First-principles data

At the r2SCAN level, Sc₂AsS (#194) shows a theoretical electronic band gap of 0.00 eV.
According to r2SCAN, Hf2Ir3Si4 (Cmce) has a theoretical electronic band gap of 0.00 eV.
According to HSE06, InSiS₃ (#1) has a theoretical electronic band gap of 3.58 eV.
According to G0W0 with spin-orbit coupling, ZnAl₂GeN₄ (#31) has a theoretical electronic band gap of 4.84 eV.
At the HSE06 level, Ba₃SrHfO₆ (#167) shows a theoretical electronic band gap of 5.03 eV.
At the r2SCAN level, Ta₂MoC₃ (#71) shows a theoretical electronic band gap of 0.00 eV.
According to HSE06, TmCuSb₂ (#129) (remark: 4f levels left out) has a theoretical electronic band gap of 0.00 eV.
According to HSE06, Bi2TeSe2 (R3m) has a theoretical electronic band gap of 0.64 eV. As measured, Bi2TeSe2 (alloy, R-3m) has a band gap of 0.25 eV (ARPES at 10-80 K).